Simulation summary

r²SCAN predicts that TiCu2 [Cmcm] (ε_[001] = -0.75%, uniaxial) has a V/N of 13.0 Å³ per atom.
HSE06 gives Nb2V2C3N [R-3m] a V/N of 9.8 Å³ per atom.
r²SCAN gives Ti3MoCu4 [R-3m] a V/N of 14.1 Å³ per atom.
r²SCAN predicts that IrCo2RuSi4 [Pmmm] (at 10 GPa) has a V/N of 11.3 Å³ per atom.
As measured, C10H6S2 (P-1) at ambient pressure has a volume of 11.80 Å³/atom (298 K, diffraction). r²SCAN+D3(BJ) gives C10H6S2 [P-1] (pressurized to 3 GPa) a V/N of 9.6 Å³ per atom.
MS1 predicts that Sc6O [P-31m] (-2.4% (0001) biaxial strain) has a V/N of 20.6 Å³ per atom.
HSE06 gives TiCoNiAl [P4222] a V/N of 12.3 Å³ per atom.
HSE06 predicts that Sr2ZrSnO6 [C2/m] has a V/N of 13.5 Å³ per atom.
When unstrained Ca2NiN2 (I4/mmm) is measured, the volume is 15.56 Å³/atom (297 K, diffraction). HSE06 predicts that Ca2NiN2 [C2/m] (+1% uniaxial strain along [010]) has a V/N of 15.3 Å³ per atom.
MACE-MPA-0 (machine-learned potential) gives LuCoGa5 [P4/mmm] (ε_[110] = +1.6%, uniaxial) a V/N of 17.0 Å³ per atom.
Measurements on unstrained HgI (I4/mmm) find a volume of 35.39 Å³/atom (diffraction). HSE06+D3 gives HgI [I4/mmm] (-1% (001) biaxial strain) a V/N of 36.6 Å³ per atom.
In the lab, Ta2C (P-3m1) shows a volume of 13.77 Å³/atom (293 K, diffraction). r²SCAN gives alpha-Ta2C [P-3m1] a V/N of 13.8 Å³ per atom.
GGA-PBEsol gives Mg3Be2Se2Te3 [Imm2] a V/N of 25.8 Å³ per atom.
GGA-PBEsol predicts that Ta3MoO8 [I4/mmm] has a V/N of 10.1 Å³ per atom.
As measured, Fe3Ge (P63/mmc) has a volume of 12.21 Å³/atom (diffraction). PET-OMat-S (machine-learned potential) predicts that hexagonal Fe3Ge has a V/N of 11.9 Å³ per atom.
Measurements on C8H8BrNO2 (P21) at ambient pressure find a volume of 10.97 Å³/atom (296 K, diffraction). rVV10 predicts that C8H8BrNO2 [P21] (pressurized to 1 GPa) has a V/N of 9.6 Å³ per atom.